First-principles data

DFT-LDA run on CsNaSeF6 in P312, +2% biaxial strain in the (0001) plane, other dimensions held finished: calculated lowest direct band-gap energy E_dir = 4.434 eV
optB86b-vdW run on alpha-stannous sulfide in Pnma, orthorhombic, external pressure of 3 GPa finished: calculated lowest direct band-gap energy E_dir = 0.601 eV [experimental value: SnS (orthorhombic puckered-layer (Pmcn), Pnma) at ambient pressure: smallest direct gap 1.28 eV (300 K, polarized reflection/transmission)]
SCAN+rVV10 run on dizinc titanate in C2/m, monoclinic finished: calculated lowest direct band-gap energy E_dir = 2.734 eV [experimental value: Zn2TiO4 (cubic inverse spinel, Fd-3m): optical gap 3.56 eV (direct Tauc plot, phase assigned within multiphase powder, diffuse reflectance Tauc plot)]
vdW-DF3-opt2 run on PbTi4O9 in C2, on the lattice of PbGe4O9 finished: calculated lowest direct band-gap energy E_dir = 2.976 eV